DFT results

La2ScAlO6 (P4/mmm)
functional: PBEsol
remark: doubtful: two programs disagree under PBEsol
lowest q = 0 optical phonon frequency ν_opt (minus sign if imaginary): -130.4 cm-1

InI (P6_3/mmc)
functional: PBEsol
mean atomic volume: 50 A^3/atom
measured: InI (Cmcm): volume 37.35 Å³/atom (diffraction)